Formula, Space group, System, Method, Remark, Result, experiment
ordered K2Se0.5Te0.5, #123, -, PBEsol, -, mean long-wavelength refractive index 1.862; refractive index difference ne − no 0.003, -
Ca2MgN2, #12, -1% biaxial strain in the (001) plane, PBEsol, -, V/N 17 Å3/atom, -
ordered In0.2Al0.8P0.2As0.8, #160, +2% biaxial strain in the (0001) plane, r2SCAN, -, wavenumber of the lowest-lying optical phonon at the Brillouin zone centre (negative if imaginary) 45.33 1/cm; Tr(κL)/3 at 300 K 24.39 W m-1 K-1; κph(300 K) perpendicular to the c axis 31.59 W m-1 K-1; average κL at 300 K (isotopically pure) 24.41 W m-1 K-1, -
ordered HgS0.2Se0.2Te0.6, #160, -1% uniaxial strain along [0001], Stillinger-Weber (force field), -, wavenumber of the lowest-lying optical phonon at the Brillouin zone centre (negative if imaginary) 22.74 1/cm, -
WMnIrRh, #119, -, PBEsol, not the ground state, V/N 14 Å3/atom, -
ordered In0.8Al0.2As0.4P0.6, #44, -, PBEsol, -, bulk modulus K 66 GPa, -
CdAs2O6 (cadmium metaarsenate), #162, -, PET-OMat-S (machine-learned potential), -, V/N 12 Å3/atom, "volume = 10.91 Å³/atom (293 K, diffraction)"
Ta3In, #223, -, r2SCAN+SOC, -, theoretical E_gap 0.0 eV, -
Rb2CaThTe4, #10, -, LMBJ, -, CBM effective mass 1.34 mₑ, -
Mg2Pb2SnS5, #160, at 2 GPa, r2SCAN, -, volume strain εV -2.842 %, -
CdZn2S2Se, #119, -, LDA, -, V/N 21 Å3/atom, -
YCo3B2, #191, at 15 GPa, PBEsol, -, wavenumber of the lowest-lying optical phonon at the Brillouin zone centre (negative if imaginary) 177.3 1/cm, -
NaCd2InSe3S, #8, -, r2SCAN+rVV10, -, formation enthalpy -0.9 eV atom⁻¹, -
CuV2Te4, #12, -, r2SCAN, -, V/N 24 Å3/atom, -
LiBaAs, #187, -, rev-vdW-DF2, -, formation enthalpy -1.0 eV atom⁻¹, -
V6MoW3, Amm2, on the lattice of Nb6MoW3, r2SCAN, without LO-TO splitting, ω_max(Γ) 227 1/cm, -
TaNb5As2P4, #44, -3% biaxial strain in the (001) plane, r2SCAN, -, lattice constant a 3.272 angstrom; b lattice parameter 3.274 angstrom; c lattice constant 35.82 angstrom; calculated density 7.957 g cm⁻³; mean nearest-neighbour distance 2.525 angstrom; smallest first-neighbour distance of niobium 2.514 angstrom, -
TiHf2B6, P6/mmm, on the lattice of ScHf2B6, r2SCAN+D3(BJ)-ATM, -, density of states within about 0.2 eV of the Fermi energy 0.115 states/eV per atom, -
ordered Cd0.5Hg0.5Se0.25S0.5Te0.25, #6, +1% uniaxial strain along [010], PBEsol, -, wavenumber of the lowest-lying optical phonon at the Brillouin zone centre (negative if imaginary) 16.43 1/cm, -
MgMn2P2, #164, -, PET-OMat-S (machine-learned potential), -, Hill-averaged shear modulus GH 21.73 GPa; Hill Young's modulus EH 60.74 GPa; elastic constant C11 147.4 GPa; elastic constant C12 118.4 GPa; elastic constant C13 57.32 GPa; elastic constant C33 143.1 GPa, -
In5N2PAs2, R3m, -, PET-OMAD-S (machine-learned potential), -, Hill-averaged shear modulus GH 25.59 GPa; Hill Young's modulus EH 68.64 GPa; elastic constant C11 105.9 GPa; elastic constant C12 52.64 GPa; elastic constant C13 47.89 GPa; elastic constant C33 142.7 GPa, -
ordered Sn0.125Si0.875, #156, +3.6% biaxial strain in the (0001) plane, MS-B86bl, -, E_strained − E_unstrained 33.00 meV atom⁻¹; mean biaxial stress (tension positive) 6.402 GPa, -
AlP (aluminum phosphide), #136, -, PET-OMat-S (machine-learned potential), -, Tr(κL)/3 at 300 K 40.12 W m-1 K-1; κph(300 K) perpendicular to the c axis 34.37 W m-1 K-1; phonon thermal conductivity along the c-axis at 300 K 51.60 W m-1 K-1; average κL at 300 K (isotopically pure) 40.12 W m-1 K-1, "AlP (F-43m): thermal conductivity = 0.9 W/(cm K) (300 K); AlP (zincblende, F-43m): thermal conductivity = 90 W/(m K) (298 K), thermal conductivity = 0.9 W/(cm K), or 90 W/(m K)"
Ti6N, P-31m, "+1.5% biaxial strain in the (0001) plane, other dimensions held", MS-PBEl, -, density of states within about 0.2 eV of the Fermi energy 0.759 states/eV per atom; E_strained − E_unstrained 6.813 meV atom⁻¹; mean biaxial stress (tension positive) 4.650 GPa, -
CoRh2In, #225, -, HSE06, -, bulk modulus K 174 GPa, -
Ni4MgSb, #12, on the lattice of Ni4ZnSb, r2SCAN, -, density of states within about 0.2 eV of the Fermi energy 0.610 states/eV per atom, -
ordered LiIn0.5Al0.5S2, #82, -, MACE-MPA-0 (machine-learned potential), -, formation enthalpy -1.1 eV atom⁻¹, -
AlSiTe3, #12, +1% biaxial strain in the (001) plane, HSE06, -, theoretical Eg (direct) 1.806 eV, -
Ca2AuAs, #225, -, r2SCAN, -, lattice constant a 7.231 angstrom; calculated density 6.184 g cm⁻³; mean nearest-neighbour distance 3.131 angstrom, -
AgIr2Cu, #123, -, PBEsol, -, density of states within about 0.2 eV of the Fermi energy 1.520 states/eV per atom; mean Fermi speed 3.127 10⁵ m/s; Hill-averaged shear modulus GH 62.92 GPa; Hill Young's modulus EH 173.2 GPa; elastic constant C11 359.9 GPa; elastic constant C12 206.9 GPa, -
Ti2PtPd3, #25, -, PBEsol, -, longitudinal acoustic velocity (polycrystalline average) 4.892 km/s; vt (polycrystal) 2.223 km/s; Debye temperature ΘD from the average sound velocity 303.8 K, -
LaAgF4, #123, -, WC, without LO-TO splitting, ω_max(Γ) 374 1/cm, -